WC-type TaC (space group P-6m2) | rSCAN | volume 11 Å³ per atom [experiment: TaC (Fm-3m): volume 11.04 Å³/atom (diffraction)]